| Formula | Space group | Case | Theory | Remark | Result | lab value |
|---|---|---|---|---|---|---|
| TiPt₂S₂Se₄ | P3m1, no. 156 | under 0.5 GPa | HSE06+D3(BJ) | - | D(E) averaged from about 0.2 eV below to about 0.2 eV above EF 0.157 states/eV per atom | - |
| Mn₂CoIn | F-43m, no. 216 | under biaxial strain of +3.6% in the (001) plane | PET-OMat-S (machine-learned potential) | - | total energy per atom referenced to zero strain 9.284 meV per atom; average of the two in-plane principal stresses (tension taken as positive) 4.400 GPa | - |
| PbMg₂SeTe₂ | P3m1, no. 156 | - | SevenNet-0 (machine-learned potential) | - | cell volume per atom 35 Å³/atom | - |
| K2NaUF6 | Fm-3m | - | DFT (PBEsol) | - | largest on-site spin moment 2.168 Bohr magnetons | - |
| zirconium monosilicide | Cmmm, no. 65 | using the TaSi cell parameters | DFT-LDA | - | D(E) averaged from about 0.2 eV below to about 0.2 eV above EF 0.494 states/eV per atom; mean carrier speed at the Fermi energy 4.758 10⁵ m/s | - |
| Ca2ZrS2Se2 | I4/mmm | at 3 GPa | HSE06 hybrid DFT | - | calculated E_gap 0.4 eV | - |
| SrPbCu₂As₂ | P-3m1, no. 164 | - | DFT (PBEsol) | - | D(E) averaged from about 0.2 eV below to about 0.2 eV above EF 0.225 states/eV per atom | - |
| Cs₂Cu₂Cd₂Se₃S | Cm, no. 8 | - | HSE06 hybrid DFT | - | calculated E_gap 2.8 eV | - |
| C₁₀H₈I₂N₂Pt | C2/c, no. 15 | under 0.5 GPa | r2SCAN+D3(BJ) | - | cell volume per atom 12 Å³/atom | C10H8I2N2Pt (C2/c) at ambient pressure: volume 13.24 Å³/atom (295 K, diffraction) |
| γ-lead tetragermanate | - | +2.4% axial strain in the [100] direction | GW (G₀W₀@r2SCAN) | - | calculated E_gap 5.4 eV | - |
| HfSnO₄ | P-3m1, no. 164 | - | HSE06+D3(BJ) | - | calculated E_gap 3.6 eV | - |
| CrPt9Au2 | P4/mmm | - | MACE-MPA-0 (machine-learned potential) | without LO-TO splitting | highest-frequency Γ mode without LO–TO splitting 202 1/cm | - |